Simulation summary

Q: What does GGA-PBEsol give for Au2GeSb in R3m, #160 (remark: without LO-TO splitting)?
A: The top zone-centre optical mode is 140 cm^-1.

Q: What does r²SCAN give for TiCoMo in Imma (remark: without LO-TO splitting)?
A: The top zone-centre optical mode is 343 cm^-1.

Task: estimate the r²SCAN result for Zn6MgSe6Te in R3m, #160 (remark: without LO-TO splitting).
Answer: top zone-centre optical mode 347 cm^-1

Task: estimate the r²SCAN result for ordered AlAs0.25Sb0.75 in Amm2, #38 (under an applied pressure of 3 GPa) (remark: without LO-TO splitting).
Answer: top zone-centre optical mode 371 cm^-1

Q: What does CHGNet 0.3.0+D3(BJ) (machine-learned potential) give for Y2Ge2O7 in C2/m, #12 (under biaxial strain of +1% in the (001) plane) (remark: without LO-TO splitting)?
A: The top zone-centre optical mode is 876 cm^-1.

Task: estimate the HSE12s result for PdCr2 in P4/nmm, #129 (under an applied pressure of 2 GPa) (remark: without LO-TO splitting).
Answer: top zone-centre optical mode 433 cm^-1

Task: estimate the BEEF-vdW result for InGaSTe in P-3m1 (-0.5% biaxial strain in the (0001) plane) (remark: without LO-TO splitting).
Answer: top zone-centre optical mode 260 cm^-1

Task: estimate the r²SCAN result for Sr5BaSi2O10 in Fmm2, #42 (under biaxial strain of -1.2% in the (001) plane) (remark: without LO-TO splitting).
Answer: top zone-centre optical mode 945 cm^-1

Task: estimate the HSE result for InTi3 in I4/mmm, #139 (remark: without LO-TO splitting).
Answer: top zone-centre optical mode 283 cm^-1

Task: estimate the SevenNet-l3i5 (machine-learned potential) result for Al2Mo3Hf2Ta in C2, #5 (remark: without LO-TO splitting).
Answer: top zone-centre optical mode 337 cm^-1

Q: What does r²SCAN give for Cu3Mo in Pmmn, #59 (in the unit cell of MoNi3) (remark: without LO-TO splitting)?
A: The top zone-centre optical mode is 311 cm^-1.

Q: What does GGA-PBEsol give for α-V2Zn2O7 (uniaxial strain ∥ [001]: -1.5%, transverse dimensions constant) (remark: without LO-TO splitting)?
A: The top zone-centre optical mode is 968 cm^-1.

Q: What does HSE give for orthorhombic PtSi (shear strain of +2.25% between the [010] and [100] directions) (remark: without LO-TO splitting)?
A: The top zone-centre optical mode is 418 cm^-1.

Q: What does MACE-MPA-0 (machine-learned potential) give for TaZr2SiC4 in P3m1, #156 (under biaxial strain of +3% in the (11-20) plane) (remark: without LO-TO splitting)?
A: The top zone-centre optical mode is 620 cm^-1.

Q: What does SevenNet-l3i5 (machine-learned potential) give for InScY2O in P4/mmm, #123 (remark: without LO-TO splitting)?
A: The top zone-centre optical mode is 290 cm^-1.

Q: What does WC give for Au2Ca2PSb in P3m1, #156 (remark: without LO-TO splitting)?
A: The top zone-centre optical mode is 228 cm^-1.

In experiments on BaSi2 (orthorhombic, Pnma), the highest zone-centre phonon is 486 cm⁻¹ (film, Raman microscopy).
Q: What does HSE give for trigonal BaSi2 in P-3m1 (remark: without LO-TO splitting)?
A: The top zone-centre optical mode is 411 cm^-1.

Q: What does r²SCAN give for Zn2Mg2S3Te in R3m, #160 ((0001)-plane biaxial strain: +1.5%, cell clamped out of plane) (remark: without LO-TO splitting)?
A: The top zone-centre optical mode is 384 cm^-1.

Q: What does r²SCAN give for SnGe4 in Imma (+1.2% biaxial strain in the (100) plane) (remark: without LO-TO splitting)?
A: The top zone-centre optical mode is 272 cm^-1.

Q: What does PET-MAD-S 1.6 (machine-learned potential) give for WGe2 in I4/mmm, #139 (uniaxial strain ∥ [110]: -1%) (remark: without LO-TO splitting)?
A: The top zone-centre optical mode is 265 cm^-1.

Q: What does GGA-PBEsol give for Al3Rh in P63/mmc, #194 (remark: without LO-TO splitting)?
A: The top zone-centre optical mode is 387 cm^-1.

Task: estimate the LDA result for IrKS2 in R3m, #160 (uniaxial strain ∥ [0001]: +3%) (remark: without LO-TO splitting).
Answer: top zone-centre optical mode 360 cm^-1

Task: estimate the r²SCAN result for PdLiKF6 in P312, #149 (remark: without LO-TO splitting).
Answer: top zone-centre optical mode 608 cm^-1

Q: What does rigid-ion Morse (force field) give for Ba4Ge3O10 in I4/mmm (remark: without LO-TO splitting)?
A: The top zone-centre optical mode is 718 cm^-1.

Task: estimate the PET-MAD-S 1.6 (machine-learned potential) result for Ag2Zn3 in P-3m1 (remark: without LO-TO splitting).
Answer: top zone-centre optical mode 199 cm^-1

Task: estimate the HSE result for Sn2InAg in P4/mmm, #123 (shear strain of +4.5% between the [100] and [001] directions) (remark: without LO-TO splitting).
Answer: top zone-centre optical mode 106 cm^-1

Task: estimate the PET-MAD-S 1.6 (machine-learned potential) result for Cd4MgSe3Te2 in R3m, #160 (remark: without LO-TO splitting).
Answer: top zone-centre optical mode 280 cm^-1

Q: What does PET-OMat-S (machine-learned potential) give for YMg2As2 in P-3m1, #164 (remark: without LO-TO splitting)?
A: The top zone-centre optical mode is 276 cm^-1.

Q: What does HSE give for CuSr2LiO4 in P4/mmm, #123 (remark: without LO-TO splitting)?
A: The top zone-centre optical mode is 612 cm^-1.

Task: estimate the GGA-PBEsol result for AgBC4N4 in P-43m, #215 (remark: without LO-TO splitting).
Answer: top zone-centre optical mode 2269 cm^-1

Q: What does BLYP give for CuPdMg4 in I422, #97 (remark: without LO-TO splitting)?
A: The top zone-centre optical mode is 260 cm^-1.

Q: What does PET-OMat-S (machine-learned potential) give for Sc2S in P4/nmm, #129 ((100)-plane biaxial strain: +1.5%, cell clamped out of plane) (remark: without LO-TO splitting)?
A: The top zone-centre optical mode is 341 cm^-1.